Simulation summary

1. hexagonal ordered Si$_{0.5}$Ge$_{0.5}$C [P$\bar{6}$m2]: GFN1-xTB (tight binding) (remark: doubtful: it relaxed to a cell whose proportions differ from the given one's by over 8%; without LO-TO splitting) highest-frequency Γ mode without LO–TO splitting 882 cm-1
2. Ba2Pd4PBi3 [P4mm]: PBE volume per atom 26.4 Å³/atom
3. tetragonal Ni$_4$AgZn$_5$ [P4/mmm], uniaxial [110] strain of +1.5%: PBE density of states within about 0.2 eV of the Fermi energy 0.370 states/eV per atom, strain energy per atom 0.796 meV/atom, uniaxial stress σ (positive in tension) 1.412 GPa
4. 1T-hafnium(IV) selenide [P$\bar{3}$m1], biaxial ε$_∥$ = +1.5%, (0001) plane: LDA strain energy per atom 4.879 meV/atom, average of the two in-plane principal stresses (tension taken as positive) 2.169 GPa
5. rhombohedral strontium hafnium oxide [R3m]: GW (G0W0@LDA) theoretical E$_g$ 5.85 eV; vs observed: SrHfO3 (cubic perovskite, Pm-3m): band gap = 6.1 eV
6. BaTeO4 [F-43m]: PBE lowest optical phonon frequency at Γ (imaginary shown as negative) -191.0 cm-1
7. orthorhombic TiPN$_3$ [Amm2]: PBEsol theoretical direct band gap 0.542 eV
8. orthorhombic TiFe$_3$Co$_2$ [Cmmm], biaxial ε$_∥$ = -1%, (010) plane: PBE (remark: doubtful) volume per atom 11.8 Å³/atom
9. tetragonal CuCd$_2$GaS$_4$ [I$\bar{4}$2m]: PBE conduction-band effective mass 0.10 m_e
10. orthorhombic Hf$_2$ZrO$_6$ [Immm], at 9 gigapascals: HSE06@PBE theoretical E$_g$ 5.59 eV
11. orthorhombic Ga$_2$AlP$_3$ [Imm2], +6.75% [001]/[100] shear strain: PBE lowest optical phonon frequency at Γ (imaginary shown as negative) 100.3 cm-1, average electronic part of the relative permittivity 9.836
12. SnGeO3 [C2/c]: PBEsol conduction-band effective mass 0.38 m_e
13. trigonal Mg$_4$GeSiO$_8$ [P3m1], biaxial ε$_∥$ = +2.25%, (10$\bar{1}$0) plane: PBEsol conduction-band effective mass 0.40 m_e
14. orthorhombic PbSnTe$_2$ [Pmm2]: r2SCAN (remark: without LO-TO splitting) highest-frequency Γ mode without LO–TO splitting 88 cm-1; vs observed: Pb0.5Sn0.5Te (alloy, cubic rocksalt, Fm-3m): highest zone-centre phonon = 41.13 cm⁻¹ (300 K, inelastic neutron scattering)
15. hexagonal MoSSe [P6$_3$mc]: LDA theoretical E$_g$ 0.65 eV; vs observed: MoSSe (Janus 1H monolayer, P3m1): optical gap = 1.75 eV (monolayer, 77 K, photoluminescence)
16. tetragonal ordered Sn$_{0.5}$Ge$_{2.5}$Pb$_2$ [I$\bar{4}$]: LDA density of states within about 0.2 eV of the Fermi energy 0.145 states/eV per atom